indium [I4/mmm] by optB86b-vdW => P-wave velocity 2.64 km s⁻¹, shear-wave speed 1.04 km s⁻¹, T_D 113 K; vs expt.: longitudinal speed of sound 2.56 km/s (polycrystal, 293 K), transverse speed of sound 710 m/s, or 0.71 km/s (A6 (tetragonal)), Debye temperature 109 K (tetragonal)
chalcopyrite CuInSe2 [I-42d] by r²SCAN => P-wave velocity 4.04 km s⁻¹, shear-wave speed 2.03 km s⁻¹, T_D 230 K; vs expt.: longitudinal speed of sound 3.77 km/s (diamond-like, literature experiment), transverse speed of sound 1.982 km/s (polycrystal, 295 K, ultrasonic pulse-echo), Debye temperature 222 K